DFT results

According to LDA, HfZrNbN$_{3}$ (hafnium zirconium niobium nitride) in Imm2 (+2.25% (100) biaxial strain) has a density of states within about 0.2 eV of the Fermi energy of 0.369 states/eV per atom. At the r2SCAN level, ordered Sn$_{0.4}$Si$_{0.6}$ in Cm (-1% (001) biaxial strain) shows an energy relative to the unstrained structure of 2.255 meV per atom and a mean in-plane normal stress in the tension-positive convention of -1.402 GPa. At the LDA level, CoNiSi$_{4}$ (cobalt nickel silicide) in C2/m (-1.6% (001) biaxial strain) shows a density of states within about 0.4 eV of the Fermi energy of 0.180 states/eV per atom. When Cs2AgInCl6 (Fm-3m) is measured, the highest zone-centre phonon is 298 cm⁻¹ (powder, Raman spectroscopy). At the PBE level, caesium silver indium chloride double perovskite (remark: without LO-TO splitting) shows an ω$_{max}$(Γ) of 255 1/cm. At the revPBE level, ordered AlAs$_{0.5}$Sb$_{0.5}$ in P3m1 shows an isotropic shear modulus μ (Hill approximation) of 32.15 GPa, a polycrystalline Young's modulus (Hill) of 80.41 GPa, an elastic tensor component C$_{11}$ of 99.86 GPa, an elastic tensor component C$_{12}$ of 34.08 GPa and an elastic tensor component C$_{13}$ of 24.69 GPa. Experiment gives SbK3 (Fm-3m) a volume of 38.29 Å³/atom (diffraction). According to PBE+D3(BJ), cubic SbK3 in Fm-3m has a volume per atom of 36.4 Å^3/atom. As measured, Pr2Cu9Mn3P7 (P-6) has a volume of 14.78 Å³/atom (173 K, diffraction). At the PBE level, Pr$_{2}$Cu$_{9}$Mn$_{3}$P$_{7}$ (praseodymium copper manganese phosphide) in Pm shows a volume per atom of 14.6 Å^3/atom. At the vdW-DF-C09 level, Pb3AsPO8 in R3m (at 4 GPa) shows a computed minimum direct band gap of 3.272 eV. According to PBEsol, ZnSiO3 in Cm (remark: doubtful) has a directional harmonic mean hole mass ⟨1/m$_{h}$*⟩⁻¹ of 1.440 mₑ. According to LDA, W$_{3}$MoSe$_{4}$Te$_{4}$ in Pm (uniaxial [100] strain of -2.4%) (remark: doubtful) has an effective mass of electrons of 0.46 mₑ. According to PBE, Ca2PbSnO6 in P4/mmm has a formation enthalpy of -1.75 eV per atom. At the PBE level, CdZnSeTe in P3m1 (uniaxial [11$\bar{2}$0] strain of +2.4%) shows a lowest zone-center optical phonon frequency (negative if imaginary) of 32.73 1/cm. At the PBEsol level, TaNbSb2O10 in Pm (+0.75% biaxial strain in the (100) plane) shows a first-shell O bond distance (max.) of 2.228 Å and a lattice strain perpendicular to the (100) planes of -0.454 %. In experiments on Al2Au (α), the formation enthalpy is -126.4 kJ/mol. At the MACE-MPA-0 (machine-learned potential) level, the Al-Au compound Al$_{2}$Au in I4/mcm shows a formation enthalpy of -0.19 eV per atom. At the PBE level, YAgGe in P-62m (-3% uniaxial strain along [11-20]) shows a volume per atom of 20.8 Å^3/atom. According to r2SCAN, La$_{2}$YAlO$_{6}$ (lanthanum yttrium aluminum oxide) in P3m1 (remark: doubtful) has an effective mass of electrons of 0.63 mₑ. At the PBEsol level, an atomically thin sheet of hafnium(IV) sulfide shows an a of 3.591 Å, a mean nearest-neighbour distance of 2.527 Å and a thickness between the outermost atoms of 2.889 Å. At the WC level, CsAgF$_{3}$ (cesium silver fluoride) in I4/mcm (+2.4% (001) biaxial strain) shows a density of states within about 0.2 eV of the Fermi energy of 0.212 states/eV per atom, an energy relative to the unstrained structure of 1.849 meV per atom and a mean in-plane normal stress in the tension-positive convention of 0.984 GPa. According to PBEsol, Mn$_{2}$FeTe$_{3}$ (manganese iron telluride) in R$\bar{3}$c (-3% (0001) biaxial strain) has a magnetic moment per atom of 1.16 μB/atom. According to PBEsol, the Ta-W compound TaW$_{4}$ in C2/m (+2.4% (001) biaxial strain) has a computed E$_{g}$ of 0.00 eV. At the PBE level, Sr$_{2}$ScTaO$_{6}$ (strontium scandium tantalum oxide) in P4/mmm (remark: doubtful) shows a directional harmonic mean hole mass ⟨1/m$_{h}$*⟩⁻¹ of 1.473 mₑ. According to RPBE, CoPtGe$_{2}$Si$_{2}$ in R$\bar{3}$m has a volume per atom of 16.2 Å^3/atom. At the PBEsol level, molybdenum mononitride in P6$_{3}$/mmc (-1.6% (0001) biaxial strain) shows a density of states within about 0.2 eV of the Fermi energy of 0.362 states/eV per atom, an energy relative to the unstrained structure of 12.21 meV per atom and a mean in-plane normal stress in the tension-positive convention of -12.88 GPa. At the PBEsol level, B2 RuAl in Pm-3m shows a density of states within about 0.2 eV of the Fermi energy of 0.779 states/eV per atom and a Fermi-surface average of v$_{F}$ of 5.673 10⁵ m/s.